According to PET-OMat-S (machine-learned potential), ZnBe3SSe3 [No. 160] has a lowest zone-center optical phonon frequency (negative if imaginary) of 105.5 cm⁻¹.

According to MACE-MPA-0 (machine-learned potential), FeMnB2 [No. 11] has a cell volume per atom of 7.8 Å³ per atom.

According to HSEsol, ordered In0.75Ga0.25P [No. 8] has a calculated bandgap of 1.17 eV. In the lab, In0.75Ga0.25P (P63mc) shows a band gap of 1.6 eV (nanostructure, 10 K, photoluminescence assigned to band-to-band emission).

According to LDA, Sc7Mg [No. 187] has a cell volume per atom of 22.3 Å³ per atom.

At the PBE level, ScInO3 [No. 155] shows a calculated minimum direct energy gap of 3.141 eV.

At the PBEsol level, TiTa4VC4 [C2/m] (+2% biaxial strain in the (001) plane) shows a lattice parameter along the a axis of 14.88 angstrom, a lattice parameter b of 3.145 angstrom, a cell parameter along the c axis of 5.286 angstrom, a crystallographic density Dx of 11.79 g/cc, a mean nearest-neighbor separation of 2.144 angstrom and a minimum first-shell distance around Ti of 2.169 angstrom.

At the MACE-MPA-0 (machine-learned potential) level, NiRu5 [No. 187] shows a cell volume per atom of 13.5 Å³ per atom.

According to PBEsol, ZrSc2CaO6 [No. 121] has a crystallographic density Dx of 4.378 g/cc, a mean nearest-neighbor separation of 2.111 angstrom, a lattice parameter along the a axis of 5.470 angstrom, a cell parameter along the c axis of 8.042 angstrom and an average Ca-site bond length (20 nearest neighbors) of 3.057 angstrom.

At the HSEsol level, Al12P6As3BiSb2 [No. 1] shows a calculated bandgap of 1.15 eV.

According to WC, NiSi (nickel monosilicide) [No. 59] (+1.5% axial strain along [010] at fixed cross-section) has an electronic density of states near the Fermi level (within about 0.2 eV) of 0.278 states/eV per atom and a Fermi velocity averaged over the Fermi surface of 5.803 10⁵ m/s.

At the r²SCAN level, CdZn3S3Se [Cm] (+1.6% biaxial strain in the (001) plane, other dimensions held) shows a calculated bandgap of 1.98 eV.

According to PET-OMat-S (machine-learned potential), WCuPb2O6 [No. 87] (ε_[001] = +3%, uniaxial) has a cell volume per atom of 13.5 Å³ per atom.